DFT results

r²SCAN gives monoclinic Cd₃MgSTe₃ [Cm] (remark: without LO-TO splitting) an ω_max(Γ) of 320 cm^-1.

PET-OMat-S+D3(BJ) (machine-learned potential) predicts that orthorhombic CdGeLi₂Se₂Te₂ [Fmm2] ((010)-plane biaxial strain: +1%) has a V/N of 27.1 Å3/atom.

r²SCAN predicts that orthorhombic Co₄AlIn₂Ge (cobalt aluminum indium germanide) [Pmmm] ((001)-plane biaxial strain: +4.5%) has a V/N of 14.2 Å3/atom.

MS1 gives tetragonal Ca-Zn-In compound CaZnIn₅ [P4/mmm] (remark: doubtful: it includes the strain energy of another functional's geometry) an enthalpy of formation of -0.21 eV atom⁻¹.

r²SCAN gives NbNi6Sn [P4/mmm] (remark: without LO-TO splitting) an ω_max(Γ) of 269 cm^-1.

HSE06 gives orthorhombic platinum digermanide (PtGe₂) [Pnnm] an enthalpy of formation of -0.41 eV atom⁻¹.

HSE06 predicts that orthorhombic MgCd₂Se₃ (magnesium cadmium selenide) [Cmc2₁] ((001)-plane biaxial strain: +2%) (remark: without LO-TO splitting) has an ω_max(Γ) of 266 cm^-1.

LDA predicts that monoclinic As₂CsF₈Rb [C2] has a V/N of 17.8 Å3/atom.

r²SCAN predicts that monoclinic B₂Cu₂S₃Se [C2] ((001)-plane biaxial strain: -2%) has a static k value of 9.3.

RS-DDH predicts that tetragonal K-Mg-Bi compound KMgBi [P4/nmm] has a calculated smallest direct gap of 1.072 eV. As measured, it has a band gap of 0.02 eV (single crystal, 5.2 K, scanning tunnelling spectroscopy).

GGA-PBEsol predicts that trigonal Ca₃S₅SeZn₃ [P3m1] has an enthalpy of formation of -1.25 eV atom⁻¹.

SCAN+rVV10 gives cubic Ca-Zr-Zn-Ga compound CaZrZnGa [F-43m] an enthalpy of formation of -0.27 eV atom⁻¹.

HISS gives rhombohedral ZnHfO₃ (zinc hafnium oxide) [R3c] a calculated smallest direct gap of 6.374 eV.

r²SCAN+D3(BJ)-ATM predicts that orthorhombic cadmium metavanadate (CdV₂O₆) [Amm2] has an enthalpy of formation of -2.18 eV atom⁻¹.

PET-OMat-S (machine-learned potential) predicts that tetragonal Ti-Ag compound TiAg₂ [P4/nmm] has an enthalpy of formation of -0.05 eV atom⁻¹.

GGA-PBEsol predicts that tetragonal F₂Mn₂OSe₂Sr₂ [I4/mmm] has a magnetic moment per atom of 0.00 μB/atom.

LDA predicts that Sn5GeSi3C3 [Cm] (+1% biaxial strain in the (010) plane) has a V/N of 19.8 Å3/atom.

GGA-PBEsol gives Ba3Si5 [P-62m] an enthalpy of formation of -0.43 eV atom⁻¹.

HSE06 predicts that rhombohedral Al₂BGaP₄ [R3m] (constrained to the GaAl₂BAs₄ lattice) has a calculated energy band gap of 1.39 eV.

GGA-PBEsol predicts that orthorhombic BaPbSn₂F₈ (barium lead tin fluoride) [Imm2] has a volumetric mass density of 5.679 g/cm³, an average distance from each atom to its closest neighbor of 2.319 Å, an a-axis lattice constant of 6.082 Å, a length of lattice vector b of 11.60 Å, a lattice constant c of 6.082 Å and an average distance between Ba and its 8 nearest neighbours of 2.653 Å.

PET-OMat-S+D3(BJ) (machine-learned potential) predicts that orthorhombic Cu₂S₂SiTe [Imm2] has an enthalpy of formation of -0.34 eV atom⁻¹.

LDA predicts that trigonal GaAl₂As₃ (gallium aluminum arsenide) [P3m1] ((11-20)-plane biaxial strain: +2.4%) has an elastic strain energy of 12.09 meV/atom and a mean biaxial stress (tension positive) of 3.573 GPa.

SevenNet-0 (machine-learned potential) predicts that hexagonal Hf-Pt-Al compound HfPtAl [P6₃/mmc] has an enthalpy of formation of -0.97 eV atom⁻¹.

r²SCAN predicts that orthorhombic Co₄HfNbSi₄ (cobalt hafnium niobium silicide) [Cmmm] (uniaxial strain ε = +0.8% along [100]) has a maximum distance from Si to its first-shell neighbors of 2.326 Å and an average transverse strain of -0.174 %.

rVV10 gives monoclinic S₅Se₃Zr₄ [Cm] (constrained to the Nb₄Se₃S₅ lattice) an average distance from each atom to its closest neighbor of 2.560 Å and a Zr-site bond length averaged over the 6 nearest neighbours of 2.584 Å.

r²SCAN predicts that orthorhombic Hf₂AlN₃ (hafnium aluminum nitride) [Immm] has a V/N of 10.7 Å3/atom.

HSE06 gives monoclinic FrAgCu₂Se₂ (francium silver copper selenide) [C2/m] (+2% biaxial (010) strain at constant perpendicular cell length) a calculated energy band gap of 2.62 eV.

r²SCAN+D3(BJ) gives In2Sb2S3Se3 [R3m] (-2% biaxial strain in the (0001) plane) an elastic strain energy of 7.465 meV/atom and a mean biaxial stress (tension positive) of -2.458 GPa.

GFN1-xTB (tight binding) gives trigonal As₃In₄N [P3m1] (remark: without LO-TO splitting) an ω_max(Γ) of 426 cm^-1.

r²SCAN predicts that rhombohedral perovskite AlBiO₃ has a calculated energy band gap of 3.45 eV.

PET-OMat-S (machine-learned potential) gives monoclinic Ag₂CdSnS₄ (silver cadmium tin sulfide) [Pm] a lowest Γ-point phonon frequency excluding acoustic modes (imaginary reported as negative) of 24.72 cm^-1.

MACE-MPA-0+D3(BJ) (machine-learned potential) predicts that LuGaAl2S6 [R3m] has a lowest Γ-point phonon frequency excluding acoustic modes (imaginary reported as negative) of 37.90 cm^-1.